DFT results

At the AM05 level, NbRu5 (P-62m) shows a volume per atom of 14 Å³/atom.
According to r²SCAN+SOC, SrPd2Pt2Ag (Imm2) has a volume per atom of 18 Å³/atom.
According to HSE06, BaSrTe2 (R-3m) (+1.5% uniaxial strain along [11-20]) (remark: without LO-TO splitting) has a top zone-centre optical mode of 131 cm^-1.
At the r2SCAN level, NaZnSeH (R-3m) (+0.75% biaxial strain in the (11-20) plane) (remark: without LO-TO splitting) shows a top zone-centre optical mode of 1666 cm^-1.
At the PBEsol level, Sc2S2Te (P-3m1) shows a bulk modulus B of 73 GPa.
At the r²SCAN+rVV10 level, BiTeF (P3m1) (remark: doubtful) shows a CBM effective mass of 0.24 m_0.
At the r2SCAN level, Hf3ZrC2S2 (P3m1) shows a basal-plane ρe-ph at 300 K of 12.47 μΩ·cm, a phonon-limited resistivity along the c axis at 300 K of 26.88 μΩ·cm, an electron-phonon coupling strength λ of 0.157 and a 300 K electron mean free path of 20.82 nm.
At the PBEsol level, Fr2LuAgBr6 (Fm-3m) (+1.5% uniaxial strain along [110], other dimensions held) shows a lowest zone-center optical phonon frequency (negative if imaginary) of 17.01 cm^-1, a mean electronic dielectric constant ε∞ of 3.882 and a zero-frequency electronic refractive index (directional average) of 1.970.
At the r2SCAN level, LaHf2Zn3In6 (C2/m) shows a volume per atom of 21 Å³/atom.
At the HSE06 level, Fe2Ga2Si (C2/m) (remark: doubtful: the cells may be in different spin or electronic states, so their differences needn't come from the stated change) shows a volume per atom of 13 Å³/atom.
According to HSEsol, Ca2CuO3 (Immm) (uniaxial strain ε = -3% along [100]) has a calculated band gap of 0.0 eV. In experiments on unstrained Ca2CuO3 (Immm), the band gap is 1.7 eV (electron spectroscopy).
At the SG4 level, TaNb2Co2Mo (Cmmm) shows an electronic density of states near the Fermi level (within about 0.2 eV) of 0.911 states/eV per atom, a Hill shear modulus of 69.82 GPa, a Hill Young's modulus EH of 190.1 GPa, a Hill-averaged Poisson ratio of 0.361, a polycrystalline longitudinal sound velocity of 5.406 km/s and a vt (polycrystal) of 2.519 km/s.
According to PET-MAD-S 1.6+D3(BJ) (machine-learned potential), Ag2TiF6 (P-31m) (remark: without LO-TO splitting) has a top zone-centre optical mode of 598 cm^-1.
At the BEEF-vdW level, In3Al2AsSb4 (R3m) ((0001) in-plane biaxial strain of -1.5%) shows a lowest zone-center optical phonon frequency (negative if imaginary) of 25.23 cm^-1.
At the OFR2 level, IrAl3 (P2/c) shows a ΔEf of -0.5 eV atom⁻¹.
According to LDA, Ga2Al2N3As (P3m1) (P = 5 GPa) has an electronic density of states near the Fermi level (within about 0.2 eV) of 0.168 states/eV per atom.
At the optB88-vdW level, Rb2AgAuTe2 (P-6m2) (lattice fixed to that of K2AgAuTe2) shows an electronic density of states near the Fermi level (within about 0.2 eV) of 0.034 states/eV per atom.
At the SevenNet-0 (machine-learned potential) level, Ag2NiAl3 (P4/mmm) (remark: doubtful: it relaxed to a cell whose proportions differ from the given one's by over 8%) shows a ΔEf of -0.3 eV atom⁻¹.
At the r²SCAN+SOC level, Li4SnSiS6 (Cm) shows a CBM effective mass of 0.90 m_0.
At the MACE-MPA-0+D3(BJ) (machine-learned potential) level, MgSnO3 (P2_1/m) (remark: without LO-TO splitting) shows a top zone-centre optical mode of 709 cm^-1.
According to HSE06, HfV3Si2C2 (P3m1) has a ΔEf of -0.6 eV atom⁻¹.
According to r²SCAN+rVV10, MgAg2SnSe4 (I-42m) ((100) in-plane biaxial strain of -0.5%) has a calculated band gap of 0.4 eV.
According to PET-OMAD-S (machine-learned potential), rhombohedral BaBiO3 (under +1.12% shear between [1-100] and [0001]) (remark: doubtful: the cells may differ in a second way, such as a distortion that only some of them made, so their differences needn't come from the stated change) has a lowest zone-center optical phonon frequency (negative if imaginary) of 64.20 cm^-1.
At the PBEsol level, Sc2NbVO7 (Cm) shows a largest local magnetic moment (spin contribution) of 1.263 μB.
According to r2SCAN, VMnIrNi (Pmmm) (uniaxial strain ε = -2% along [100]) (remark: doubtful) has a first-shell Ir bond distance (max.) of 2.659 Å and an average Poisson strain of 0.766 %.
At the HSE06 level, Mg3ZnO4 (Pm-3m) (uniaxial strain ε = -4.5% along [111]) shows a calculated band gap of 4.3 eV.
At the PBEsol level, La2Y2O4TeSe (Amm2) shows a static εr of 27.
At the LDA level, BaCa4Cd (P4/mmm) (+3% biaxial strain in the (001) plane) shows a volume per atom of 37 Å³/atom.
At the PET-OMAD-S (machine-learned potential) level, SrGaP (P3m1) shows a Hill shear modulus of 26.29 GPa, a Hill Young's modulus EH of 66.26 GPa, a C11 of 84.77 GPa, a C12 of 26.77 GPa, a C13 of 32.58 GPa and a C33 of 63.27 GPa.
According to r2SCAN, CrB-type YSi ((100) in-plane biaxial strain of -1.5%) has an electronic density of states near the Fermi level (within about 0.2 eV) of 0.465 states/eV per atom, an average band velocity magnitude at EF of 4.834 10⁵ m/s, an E(ε) − E(0) of 6.010 meV per atom and an average in-plane stress (σxx + σyy)/2 (tensile > 0) of -3.053 GPa.
According to PET-OMat-S (machine-learned potential), Ga3AlN4 (R3m) has a volume per atom of 11 Å³/atom.
At the PBEsol level, Lu4Se5S (P-1) shows a vt (polycrystal) of 2.154 km/s and a Debye temperature ΘD from the average sound velocity of 241.9 K.